Q: What does hybrid DFT (HSE06) give for a neutral H interstitial in MnZn2O3 (space group Cc) (36-atom cell)?
A: The calculated largest gap near E_F is 1.454 eV and the calculated gap between the highest occupied and lowest unoccupied levels is 0.000 eV.

Task: estimate the DFT (LDA) result for MnCo2Ge (space group Fm-3m).
Answer: average DOS within approximately ±0.4 eV of the Fermi level 0.499 states/eV per atom, spin polarization around the Fermi energy 25.99 % and max. atomic spin moment m_s 2.915 μB
In the lab, MnCo2Ge (Fm-3m) shows an ordered moment of 3.25 μB (for Mn, XMCD).

Q: What does GAM give for a Re-for-Al substitution (ReAl) (site 1 of 2) in calcium aluminum oxide (CaAl2O4) (space group No. 11) (1-in-8 replacement) (remark: doubtful: it includes the strain energy of another functional's geometry)?
A: The ΔE_sub is 6.43 eV.

Task: estimate the DFT-PBEsol result for lanthanum scandium indium oxide (La2ScInO6) (space group No. 14).
Answer: bulk modulus B 160 GPa

Task: estimate the hybrid DFT (HSE06) result for the (100) surface plane of BeZnGe2As4 (space group No. 82) (d_slab = 8.3 Å).
Answer: electron affinity χ 4.37 eV

Q: What does hybrid DFT (HSE06) give for the Ca-La-Pd compound CaLa2Pd (space group No. 62) (remark: doubtful: it includes the strain energy of another functional's geometry)?
A: The E_f is -0.46 eV/atom.

Task: estimate the r²SCAN+SOC result for neutral He at an interstitial site (He_i) in Mg-La-Pd compound MgLa2Pd2 (space group No. 127) (30-atom host supercell, chemical potentials taken from the elemental phases) (remark: doubtful: it includes the strain energy of another functional's geometry).
Answer: defect formation energy 1.28 eV

Task: estimate the DFT (r2SCAN) result for Y8SbB18 (space group No. 160) (intermediate defect pair).
Answer: minimum Sb–Sb separation 4.407 Å

Q: What does EAM (force field) give for the (11-20) surface of Co2Ag2Cu (space group R3m) (4.0 Å film)?
A: The surface energy σ is 1.47 J m-2.

Task: estimate the vdW-DF2 result for a neutral O vacancy (Vac_O) (site 4 of 5) in strontium bismuth vanadium oxide (SrBiVO5) (space group No. 2) (32-atom host supercell, chemical potentials taken from the elemental phases) (remark: doubtful: it includes the strain energy of another functional's geometry).
Answer: defect formation energy 4.76 eV

Q: What does MGGAC give for a Fe-for-Si substitution (FeSi) in thortveitite-type In2Si2O7 (1-in-8 replacement)?
A: The calculated largest gap near E_F is 1.102 eV and the calculated gap between the highest occupied and lowest unoccupied levels is 1.102 eV.

Q: What does DFT (r2SCAN) give for the Mg-Ga-Al compound Mg6Ga5Al (space group No. 71)?
A: The average DOS within approximately ±0.4 eV of the Fermi level is 0.321 states/eV per atom.

Task: estimate the SevenNet-0 (machine-learned potential) result for Zr3Ni4As2Sb2 (space group No. 121).
Answer: second-order elastic constant C44 37.73 GPa, highest phonon frequency at q = 0 for the cell used in the calculation 225.6 cm^-1, Hill-averaged Poisson ratio 0.335, polycrystalline P-wave velocity 4.979 km/s, polycrystalline transverse sound velocity 2.481 km/s and θ_D from the mean sound velocity 309.2 K

Task: estimate the DFT (r2SCAN) result for a Bi-for-Ti substitution (BiTi) (site 5 of 6) in Magnéli phase Ti6O11 (1-in-12 replacement).
Answer: length of lattice vector a 5.576 Å, unit-cell parameter b 7.179 Å, c lattice constant 9.943 Å, mean dopant–neighbour distance over the 6 closest atoms 2.294 Å and relative change in mean atomic volume 4.242 %

Task: estimate the DFT (LDA) result for Ti2RhPtCuAgAl2 (space group No. 82).
Answer: calculated energy gap 0.00 eV

Q: What does r²SCAN+rVV10 give for a neutral Se vacancy (VSe) (site 2 of 4) in Mo4SSe4Te3 (space group No. 8) (24-atom host supercell) (remark: doubtful)?
A: The total spin moment m_s of the cell is 0.125 μB and the max. atomic spin moment m_s is 0.155 μB.

Task: estimate the DFT-PBEsol result for the (010) surface plane of Cr-Fe compound Cr5Fe3 (space group No. 65) (d_slab = 9.9 Å) (remark: doubtful).
Answer: average DOS within approximately ±0.2 eV of the Fermi level 0.942 states/eV per atom, spin polarization around the Fermi energy 5.32 % and max. atomic spin moment m_s 2.620 μB

Task: estimate the hybrid DFT (HSE06) result for the (11-20) surface plane of palladium aluminum silicide (PdAl4Si) (space group No. 166) (d_slab = 8.5 Å) (remark: doubtful: it includes the strain energy of another functional's geometry).
Answer: surface energy σ 1.06 J m-2

Task: estimate the rMS-RPBEl result for the (101) surface plane of tantalum nickel phosphide (Ta4NiP) (space group No. 124) (d_slab = 7.6 Å).
Answer: average DOS within approximately ±0.2 eV of the Fermi level 0.896 states/eV per atom

Task: estimate the PET-OMat-S (machine-learned potential) result for Fe substituting for Pt (11-fold site) in Pt2Si (space group P31m) (1 in 18).
Answer: ΔE_sub 0.80 eV

Task: estimate the hybrid DFT (HSE06) result for the (001) surface plane of hafnium titanium oxide (Hf2TiO6) (space group No. 136) (d_slab = 4.7 Å).
Answer: IP 5.05 eV

Task: estimate the v2-sregTM result for a neutral Ga-on-Pd antisite in CaPtPdGa2 (space group P4/nmm) (30-atom cell).
Answer: average DOS within approximately ±0.4 eV of the Fermi level 0.480 states/eV per atom

Q: What does DFT (r2SCAN) give for Cu substituting for Mn in ScMnPd6 (space group P4/mmm) (1 in 4)?
A: The average DOS within approximately ±0.4 eV of the Fermi level is 0.779 states/eV per atom, the spin polarization around the Fermi energy is -6.38 %, the total spin moment m_s of the cell is 14.28 μB and the max. atomic spin moment m_s is 4.188 μB.

Task: estimate the hybrid DFT (HSE06) result for cesium gold arsenide (CsAu2As) (space group No. 63).
Answer: E_f -0.44 eV/atom

Q: What does BEEF-vdW give for a Ta-for-vanadium substitution (Ta_V) (site 1 of 3) in V-Mo-Ru compound V6MoRu (space group No. 123) (1-in-24 replacement) (remark: doubtful: it includes the strain energy of another functional's geometry)?
A: The ΔE_sub is 0.38 eV.

Q: What does r²SCAN+SOC give for hafnium titanium vanadium silicide (HfTi2VSi8) (space group No. 1)?
A: The average DOS within approximately ±0.4 eV of the Fermi level is 0.362 states/eV per atom.

Task: estimate the hybrid DFT (HSE06) result for the (110) surface plane of SrHN (space group No. 107) (d_slab = 15.9 Å).
Answer: calculated minimum vertical band gap 1.902 eV

Q: What does DFT (r2SCAN) give for neutral Cu at an interstitial site (Cu_i) in SnSi7C2Ge6 (space group No. 44) (32-atom host supercell, chemical potentials taken from the elemental phases)?
A: The defect formation energy is 0.12 eV.

Task: estimate the r²SCAN+D3(BJ) result for the (11-20) surface plane of CaGeSeO6 (space group No. 149) (d_slab = 4.9 Å).
Answer: electron affinity χ 3.58 eV

Task: estimate the DFT-PBEsol result for the (100) surface plane of titanium niobium antimonide (TiNbSb) (space group No. 107) (d_slab = 5.3 Å).
Answer: average DOS within approximately ±0.2 eV of the Fermi level 1.363 states/eV per atom

Q: What does DFT (r2SCAN) give for a Cd-for-Cu substitution (CdCu) in Rh-Ni-Cu-Zn compound RhNiCuZn (space group No. 216) (1-in-8 replacement)?
A: The length of lattice vector a is 5.840 Å, the mean dopant–neighbour distance over the 8 closest atoms is 2.612 Å and the relative change in mean atomic volume is 1.923 %.

Task: estimate the DFT (r2SCAN) result for the (10-10) surface of Cd6S2Se3Te (space group P31m) (12.9 Å film).
Answer: IP 6.00 eV